First-principles data

Compound & Symmetry & Functional & Remark & Highest-frequency Γ mode without LO–TO splitting [1/cm] & measured \\
\hline
cubic strontium titanium oxide & No. 221 & PBE0 & without LO-TO splitting & 537 & highest zone-centre phonon 546 cm⁻¹ (cubic perovskite, earlier experimental reports) \\
vacancy-ordered double perovskite cesium hexaiodostannate(IV) & - & rVV10 & without LO-TO splitting & 144 & - \\
chalcopyrite cadmium silicon diphosphide & - & AM05 & without LO-TO splitting & 474 & - \\
trigonal dilithium hexafluorozirconate & - & HSE06+D3 & without LO-TO splitting & 592 & - \\
Ba2CuTeO6 & C2/m & LDA & without LO-TO splitting & 670 & - \\
URu2Si2 & I4/mmm & RPBE & without LO-TO splitting & 426 & highest zone-centre phonon 434 cm⁻¹ (body-centred tetragonal, single crystal, 300 K, Raman scattering) \\
sphalerite (zinc(II) sulfide) & - & SCAN & without LO-TO splitting & 272 & highest zone-centre phonon 277.5 cm⁻¹ (16 K, Raman scattering) \\
cubic diamond (carbon) & - & HSEsol & without LO-TO splitting & 1382 & highest zone-centre phonon 1332 cm⁻¹ (diamond, single crystal, Raman) \\
bismuth manganese trioxide (BiMnO$_3$) & No. 15 & MS2 & without LO-TO splitting & 598 & highest zone-centre phonon 635 cm⁻¹ (monoclinic distorted perovskite, single crystal, 300 K, Raman) \\
cubic perovskite BZO & - & r2SCANh & without LO-TO splitting & 501 & highest zone-centre phonon 516 cm⁻¹ (cubic perovskite, single crystal, infrared reflectivity with Kramers-Kronig analysis) \\
perovskite potassium cobalt trifluoride & No. 221 & PBE0 & without LO-TO splitting & 414 & highest zone-centre phonon 423 cm⁻¹ (at room temperature, by infrared reflectivity, on a single crystal) \\
chalcopyrite AGS & No. 122 & r2SCAN & without LO-TO splitting & 359 & highest zone-centre phonon 368.3 cm⁻¹ (E(TO) mode) \\
monoclinic copper(II) oxide & - & r2SCAN0 & without LO-TO splitting & 703 & highest zone-centre phonon 625 cm⁻¹ (monoclinic (tenorite), powder, 300 K, Raman spectroscopy) \\
T′-neodymium copper oxide & - & LDA & without LO-TO splitting & 530 & highest zone-centre phonon 511 cm⁻¹ (tetragonal T' structure, single crystal, infrared reflectivity) \\
Cs2HfF6 & P-3m1 & rVV10 & without LO-TO splitting & 569 & - \\
rutile zinc difluoride & No. 136 & revTPSS & without LO-TO splitting & 500 & highest zone-centre phonon 522 cm⁻¹ (rutile, single crystal, B2g, Raman) \\
tetragonal terbium orthophosphate & - & PBE & without LO-TO splitting & 1008 & highest zone-centre phonon 1049 cm⁻¹ (zircon, single crystal, 298 K, highest Raman-active mode, B1g internal; 11 of 12 expected Raman modes observed, polarized Raman) \\
wurtzite cadmium(II) sulfide & No. 186 & revPBE+D3 & without LO-TO splitting & 299 & CdS (F-43m): highest zone-centre phonon 246 cm⁻¹ (film, 4.1 nm, 100 K, in situ resonant Raman) \\
zinc-blende gallium(III) arsenide & No. 216 & MS2 & without LO-TO splitting & 268 & highest zone-centre phonon 269.1 cm⁻¹ (polycrystal, 295 K, micro-Raman) \\
B1 lithium hydride & - & r2SCAN & without LO-TO splitting & 604 & highest zone-centre phonon 592 cm⁻¹ (zone-centre TO phonon) \\
inverse spinel magnesium ferrite & No. 74 & AM05 & without LO-TO splitting & 618 & - \\
KTaO3 & Pm-3m & r2SCANh & without LO-TO splitting & 536 & highest zone-centre phonon 546 cm⁻¹ (single crystal, 300 K, hyper-Raman scattering) \\
Sn$_4$As$_3$ & No. 166 & r2SCAN+rVV10 & without LO-TO splitting & 172 & Sn4As3 (R3m): highest zone-centre phonon 178 cm⁻¹ (single crystal, polarized Raman) \\
CoSb3 & Im-3 & rVV10 & without LO-TO splitting & 247 & highest zone-centre phonon 275 cm⁻¹ (skutterudite, infrared-active Fu mode, far-infrared reflection) \\
tetragonal Na3SbS4 & P-421c & r2SCAN & without LO-TO splitting & 392 & - \\
wurtzite BeO & P63mc & SCAN & without LO-TO splitting & 897 & highest zone-centre phonon 1097 cm⁻¹ (bromellite, Raman) \\
orthorhombic tungsten telluride & - & PET-MAD, harmonic, on a structure that the potential relaxed and DFT didn't & without LO-TO splitting & 231 & - \\
hexagonal cupric sulfide & - & PET-OMat, harmonic, on a structure that the potential relaxed and DFT didn't & without LO-TO splitting & 428 & CuS (P63/mmc): highest zone-centre phonon 475 cm⁻¹ (film, Raman spectroscopy) \\
B1 rubidium fluoride & - & vdW-DF3-opt2 & without LO-TO splitting & 162 & highest zone-centre phonon 156 cm⁻¹ (far-infrared reflection) \\
boron nitride (BN) & No. 216 & BEEF-vdW & without LO-TO splitting & 1021 & highest zone-centre phonon 1056 cm⁻¹ (zinc blende (cubic), Raman scattering) \\
orthorhombic bismuth trisulfide & - & OFR2 & without LO-TO splitting & 297 & - \\
monoclinic gallium sesquisulfide & - & r2SCAN+D3 & without LO-TO splitting & 408 & highest zone-centre phonon 407 cm⁻¹ (powder, Raman scattering) \\